Simulation summary

compound, space group, system, lab value, theory, remark, result
cubic MgMnCd2, "Fm-3m, cubic", -, -, r²SCAN, -, volume 19.1 Å³ per atom
rhombohedral Cu2Ni3O8, "R-3m, rhombohedral", element: Li, -, r2SCAN+U, -, mean binding energy of Li in the voids 4.57 eV per atom; mean voltage on filling with Li 4.57 V; swelling on filling with Li 2.6 %; Li atoms taken up per formula unit 1; energy above rivals once filled with Li 50 meV per atom
tetragonal BaAgSeF, "P4/nmm, tetragonal", -, -, HSE, -, theoretical least direct gap 2.33 eV
hexagonal Y3ZrSb5, "P63/mcm, hexagonal", -, -, r²SCAN, -, formation energy -1.03 eV per atom
Na5InSe4, I222, -, -, "the learned potential PET-MAD, at its own relaxed structure and not DFT's", -, volume by a learned potential 28.04 Å³ per atom; formation energy by a learned potential -1.161 eV per atom; energy above rivals by a learned potential 41 meV per atom
orthorhombic Ag2Se, "P212121, orthorhombic", -, "formation enthalpy = -42.8 kJ/mol (at 298 K, by solid-state galvanic cell measurements)", r2SCAN+D4, -, formation energy -0.13 eV per atom
tetragonal BaCo4S4, "I4/m, tetragonal", "double counting: fixed, kelvin: 600", -, PBEsol+DMFT at 600 K with a fixed double counting, -, "magnetic ions' share of the states at the poorer edge of the gap by DMFT, taken as 0 if there is no gap or a wide band sets it 0.0 %"
tetragonal AgInSnS4, "I-4, tetragonal", -, -, r2SCAN+rVV10, -, net magnetic moment 0.00 μB per atom
hexagonal RaPtBi, "P-6m2, hexagonal", -, -, r2SCAN+rVV10, -, formation energy -0.77 eV per atom
double perovskite Ba2ScOsO6, -, -, -, HSE, -, net magnetic moment 0.00 μB per atom
tetragonal CdFeF4, "I41/a, tetragonal", start: HSE06, -, DFT (HSE06), -, band gap of the HSE06 run from which G0W0 starts 2.29 eV
monoclinic (SCl2)(POCl3), "P21/m, monoclinic", -, -, r²SCAN, -, formation energy -0.81 eV per atom
tetragonal Li2CuGeO4, "I-42m, tetragonal", -, -, r²SCAN, the magnetic order is undecided, largest atomic moment 0.67 μB; magnetisation 0.14 T; lead of parallel spins over the best other order 0.0 meV per magnetic atom
monoclinic Ba2SiTe4, "P21/m, monoclinic", -, -, HSE, -, theoretical band gap 1.85 eV
cubic KTcO3, "Pm-3m, cubic", "double counting: following, kelvin: 600", -, "PBEsol+DMFT at 600 K, paramagnetic", -, "paramagnet's gap by DMFT 0.0 eV; mass enhancement by DMFT 1.4; electronic heat capacity coefficient γ by DMFT, per formula unit 6.7 mJ/(mol K²); paramagnet's largest lasting local moment along one axis by DMFT 0.4 μB; largest instantaneous local moment along one axis by DMFT 1.80 μB"
orthorhombic MgFe2SiN4, "Pmn21, orthorhombic", -, -, r²SCAN, -, volume 11.0 Å³ per atom